{"formula": "Be3HgTe4", "sg": "P-43m, #215", "case": "+3% biaxial strain in the (110) plane", "xc": "DFT (LDA)", "V/N [Å³/atom]": 25.2}
{"formula": "CaLaGa4", "sg": "Imm2, #44", "xc": "DFT-PBEsol", "V/N [Å³/atom]": 21.4}
{"formula": "AgAuIn2", "sg": "P-3m1, #164", "xc": "OFR2", "V/N [Å³/atom]": 22.1}
{"formula": "Ag2AuCu", "sg": "P4/mmm, #123", "xc": "DFT-r2SCAN", "V/N [Å³/atom]": 15.9}
{"formula": "Au2HPS4", "sg": "P1, #1", "case": "+3% biaxial strain in the (001) plane", "xc": "PET-OMat-S+D3(BJ) (machine-learned potential)", "V/N [Å³/atom]": 21.0}
{"formula": "In3GaSeS3", "sg": "Pm, #6", "case": "-3% biaxial strain in the (001) plane", "xc": "HISS+SOC", "V/N [Å³/atom]": 24.0}
{"formula": "K2CdBr2Cl2", "sg": "C2/m", "xc": "DFT-HSE06", "V/N [Å³/atom]": 31.4}
{"formula": "anticotunnite lithium oxide", "case": "-1.2% biaxial strain in the (001) plane", "xc": "vdW-DF3-opt1", "V/N [Å³/atom]": 7.5, "expt.": "unstrained Li2O (Fm-3m): volume = 8.18 Å³/atom (diffraction)"}